Computed values

Q: What does PBE+U give for zinc-blende ZnSe (space group F-43m)?
A: The volume is 24 Å³ per atom.
Experimentally, it has a volume of 22.55 Å³/atom (diffraction).

Q: What does SevenNet-0 (machine-learned potential) give for neutral O(i) in TiSi2TaC4 (space group #156) (32-atom supercell, referenced to the pure elements)?
A: The formation energy is -1.1 eV.

Task: estimate the PBEsol result for Ge2Sb2S2Te3 (space group #8).
Answer: volume 28 Å³ per atom

Q: What does PBE+D3(BJ) give for a sheet of In2SeS (space group P-3m1) (1 layer)?
A: The formation energy is -0.5 eV per atom.

Task: estimate the PBEsol result for a (100)-oriented MgLi4 surface (space group #12) (6.8-Å-thick slab).
Answer: surface energy 0.6 J/m²

Task: estimate the revPBE+D3(BJ) result for a (11-20)-oriented ordered CdS0.5Se0.5 surface (space group #156) (8.6-Å-thick slab).
Answer: electron affinity 4.0 eV

Task: estimate the PBEsol result for the (010) surface of Si2GeN4 (space group P21/m) (6.0 Å film) (remark: doubtful: it includes the strain energy of another functional's geometry).
Answer: surface energy 2.4 J/m²

Q: What does PBE give for monoclinic zirconium dioxide (remark: doubtful: it includes the strain energy of another functional's geometry)?
A: The formation energy is -3.5 eV per atom.
As measured, ZrO2 (P21/c) has a formation enthalpy of -1100.6 kJ/mol (baddeleyite).

Task: estimate the PBEsol result for N substituting for O (next to 1 Ir and 2 Ti) in TiIrO4 (space group Cmmm) (1 in 16).
Answer: substitution energy 3.4 eV

Q: What does PBE give for a (110)-oriented zinc-blende gallium(III) nitride surface (7.9-Å-thick slab) (remark: doubtful: it includes the strain energy of another functional's geometry)?
A: The surface energy is 1.8 J/m².

Q: What does PBE give for a (110)-oriented WGeSi surface (space group #107) (7.0-Å-thick slab)?
A: The mean distance to the nearest neighbour is 2.555 Å, the distance between the film's outermost nuclei is 5.127 Å and the shortest distance between two atoms is 2.500 Å.

Q: What does r2SCAN give for RhThSi3 (space group #107)?
A: The lattice constant a is 4.261 Å, the lattice constant c is 9.665 Å, the density is 7.931 g/cm³, the mean distance to the nearest neighbour is 2.522 Å and the shortest distance between two atoms is 2.370 Å.

Q: What does r2SCAN give for Cd(Ga) in GaAlZnSe4 (space group #82) (substitution level 1/5)?
A: The substitution energy is 1.5 eV.

Q: What does PET-OMAD-S (machine-learned potential) give for a (11-20)-oriented ZrLu2Ba surface (space group #187) (6.9-Å-thick slab)?
A: The surface energy is 0.7 J/m².

Q: What does PBE+D3(BJ) give for ordered Hf0.75Zr0.25Se2 (space group #164)?
A: The volume is 24 Å³ per atom.

Q: What does PBE give for a (010)-oriented silicon carbide surface (space group #8) (4.2-Å-thick slab)?
A: The work function is 4.4 eV.
In the lab, SiC (alpha, P63mc) shows a work function of 4.6 eV (300 K).

Q: What does SevenNet-l3i5+D3(BJ) (machine-learned potential) give for NbBi2Y4SbO14 (space group #12)?
A: The bulk modulus is 151 GPa.

Task: estimate the revPBE result for neutral O(i) in boron subarsenide (space group #166) (As-rich limit, 56-atom supercell) (remark: doubtful: it includes the strain energy of another functional's geometry).
Answer: formation energy -0.6 eV

Q: What does SevenNet-l3i5 (machine-learned potential) give for ordered Mg0.25Cd0.75O (space group #221)?
A: The formation energy is -1.3 eV per atom.

Q: What does PBE0@PBE give for a (100)-oriented AlNO4 surface (space group #4) (7.8-Å-thick slab)?
A: The calculated band gap is 5.0 eV.

Task: estimate the HSE06@PBE result for wurtzite BP (space group P63mc).
Answer: calculated band gap 1.8 eV
Experimentally, BP (F-43m) has a band gap of 2.0 eV (298 K).

Q: What does PBE give for AlGa2P3 (space group #44)?
A: The lattice constant a is 3.896 Å, the lattice constant b is 11.68 Å, the lattice constant c is 5.505 Å, the density is 3.437 g/cm³, the mean distance to the nearest neighbour is 2.382 Å and the shortest distance between two atoms is 2.381 Å.

Q: What does PBEsol give for a (100)-oriented NiPdGe2 surface (space group #31) (3.5-Å-thick slab)?
A: The mean distance to the nearest neighbour is 2.442 Å, the distance between the film's outermost nuclei is 2.696 Å and the shortest distance between two atoms is 2.442 Å.

Q: What does PBEsol give for Hf4Zn2CaSnO12 (space group #71)?
A: The formation energy is -2.8 eV per atom.